First-principles data

[PBEsol] (001)-oriented CoPt surface (No. 51), 18.2 Å film: work function Φ = 5.37 eV
[MACE-MPA-0 (machine-learned potential)] In3Ga2As4Sb (Imm2) (remark: without LO-TO splitting): highest-frequency Γ mode without LO–TO splitting = 223 cm^-1
[r2SCAN] (001)-oriented WGeSi surface (No. 63), 4.6 Å film: average DOS within approximately ±0.2 eV of the Fermi level = 0.843 states/eV per atom
[PBE] Li₂Mg₃As₂S (No. 123), substitutional Sb on the As site (SbAs), 1 in 8: lattice parameter a = 3.888 Å, c-axis length = 9.829 Å, doped-site bond distance d_avg, averaged over the 9 nearest neighbours = 2.914 Å, ΔV/V (per-atom volumes) = 2.186 %
[PBE] rutile TiO2 (P42/mnm), (001) surface, 14.6 Å film: valence band maximum below the vacuum level = 5.96 eV; vs experimental value: ionisation energy 7.36 eV (single crystal, (001) face, photoelectron spectroscopy)
[PBEsol] chalcostibite CuSbS2 (Pnma), (100) surface, 15.0 Å film: valence band maximum below the vacuum level = 5.10 eV; vs experimental value: CuSbS2 (Pnma): ionisation energy 4.98 eV (thermally treated, after in vacuo surface cleaning, residual Na and oxide, XPS)
[PBE+D3(BJ)] FeS (P4/nmm): lattice parameter a = 3.566 Å, c-axis length = 4.863 Å, calculated density = 4.720 g cm⁻³, mean nearest-neighbor separation = 2.156 Å, average layer spacing d_avg = 4.863 Å; vs experimental value: a = 3.68, c = 5.04 Å (mackinawite), density 4.3 g/cm³ (mackinawite, natural mineral, minor Ni, calculated from X-ray cell)
[PBE+D3(BJ)] CeZrO₂S₂ (No. 160), atomically thin sheet, 1 layer: theoretical bandgap energy = 1.00 eV
[PBE+D3(BJ)] Sn₄C₃Ge (No. 160): theoretical bandgap energy = 0.00 eV
[LDA+U] cesium trichlorochromate(II) (No. 12) (remark: not the ground state): magnetic moment = 0.80 Bohr magnetons per atom
[PBE] (001)-oriented CdSb-type zinc monoarsenide surface, 11.5 Å film: mean nearest-neighbor separation = 2.450 Å, slab thickness d between the centres of the outermost atoms = 9.502 Å, minimum interatomic distance = 2.407 Å
[SCAN] Hf₄AlN₃ (No. 194): average DOS within approximately ±0.4 eV of the Fermi level = 0.209 states/eV per atom